crystal & space group & system & theory & remark & result & experiment \\
\hline
MoRu$_{4}$Al$_{3}$ & Pmmm, no. 47 & - & r²SCAN & - & mass per unit volume 8.828 g/cm^3; average distance from each atom to its closest neighbor 2.607 Å & - \\
MnZn$_{2}$Al$_{6}$ & P$\bar{6}$2c, no. 190 & - & HSE06 & - & net magnetization 0.4 μB per atom & - \\
RbCl & R3m, no. 160 & - & LDA & - & direction-averaged hole mass m$_{h}$ (harmonic mean) 1.734 m0 & - \\
rhombohedral perovskite LaCuO$_{3}$ & - & +0.5% (0001) biaxial strain & MACE-MPA-0 (machine-learned potential) & - & mean atomic volume 12 Å^3/atom & unstrained LaCuO3 (R-3c): volume = 11.54 Å³/atom (diffraction) \\
ScNbMnFe & F$\bar{4}$3m, no. 216 & - & PBEsol+SOC & - & N(E) within ~0.2 eV of E$_{F}$ 0.928 states/eV per atom; maximum spin magnetic moment on a single atom 0.365 μB; magnitude of the largest atomic orbital magnetic moment 0.015 μB & - \\
ZrIrCo & Imma & -0.5% biaxial strain in the (010) plane & PET-OMat-S (machine-learned potential) & - & strain energy 0.858 meV/atom; average in-plane stress (tensile positive) -1.850 GPa & - \\
HfSnSe$_{2}$Te$_{2}$ & C2/m, no. 12 & - & MS0 & - & N(E) within ~0.2 eV of E$_{F}$ 0.404 states/eV per atom & - \\
YCuO$_{3}$ & R$\bar{3}$c, no. 167 & +1.6% (0001) biaxial strain & HSE12s & - & mean atomic volume 11 Å^3/atom & - \\
K2In & P6/mmm & - & PBEsol & - & bulk modulus B$_{0}$ 10 GPa & - \\
Sc$_{4}$P$_{3}$S & Cmmm, no. 65 & - & LDA & - & N(E) within ~0.2 eV of E$_{F}$ 0.228 states/eV per atom & - \\
Au$_{2}$MnF$_{6}$ & C2/m, no. 12 & - & PBEsol & - & E$_{f}$ -1.4 eV per atom & - \\
CuFeBi & P4/nmm, no. 129 & uniaxial strain ε = -0.8% along [001] & HISS & - & net magnetization 0.9 μB per atom & - \\
Sr$_{2}$S$_{3}$ & P$\bar{1}$, no. 2 & - & HISS & - & mean atomic volume 26 Å^3/atom & - \\
Cs4Li3AgTi2Te8 & C2 & +2% biaxial strain in the (001) plane, other dimensions held & HSE06 & - & calculated energy gap 2.1 eV & - \\
Zn$_{4}$MnSe$_{4}$Te & I$\bar{4}$, no. 82 & fixed Cd$_{4}$MnSe$_{4}$Te cell & PBEsol & - & C$_{44}$ 24.96 GPa; maximum spin magnetic moment on a single atom 4.434 μB; Poisson's ratio (Hill) 0.165; v$_{L}$ (polycrystal) 3.422 km/s; polycrystalline transverse sound velocity 2.168 km/s; Debye temperature from elastic constants 233.1 K & - \\
Pt$_{5}$Zn & P4/mmm, no. 123 & - & HSEsol & without LO-TO splitting & top zone-centre optical mode 219 cm⁻¹ & - \\
InAl4N5 & Imm2 & - & LDA & doubtful & direction-averaged hole mass m$_{h}$ (harmonic mean) 1.082 m0 & - \\
CaFeO$_{2}$ & P4/mmm, no. 123 & - & MACE-MPA-0 (machine-learned potential) & - & mean atomic volume 13 Å^3/atom & volume = 12.69 Å³/atom (diffraction) \\
YPt$_{2}$NiGa$_{4}$ & R$\bar{3}$m, no. 166 & - & SevenNet-l3i5 (machine-learned potential) & - & lowest zone-center optical phonon frequency (negative if imaginary) 51.23 cm⁻¹ & - \\
Ag2CuIn2 & C2/m & - & PBEsol & doubtful & N(E) within ~0.2 eV of E$_{F}$ 0.282 states/eV per atom & - \\
RbScTe$_{2}$ & P6$_{3}$/mmc, no. 194 & - & PBEsol & - & direction-averaged hole mass m$_{h}$ (harmonic mean) 0.312 m0; shear modulus (VRH average) 18.85 GPa; Hill-averaged Young's modulus 47.40 GPa; C$_{11}$ 55.01 GPa; C$_{12}$ 21.03 GPa & - \\
Mg$_{2}$SnSiAs$_{4}$ & I$\bar{4}$, no. 82 & -2% (100) biaxial strain & LDA & - & direction-averaged hole mass m$_{h}$ (harmonic mean) 0.226 m0; strain energy 5.083 meV/atom; average in-plane stress (tensile positive) -1.621 GPa & - \\
C$_{2}$H$_{6}$Hg$_{2}$O$_{6}$S$_{2}$ & C2/c, no. 15 & P = 3 GPa & MS0 & - & CBM effective mass 0.65 m0 & - \\
Sc$_{2}$SbTe & Pmmn, no. 59 & fixed Sc$_{2}$SbSe cell & HSE06 & - & calculated energy gap 0.0 eV & - \\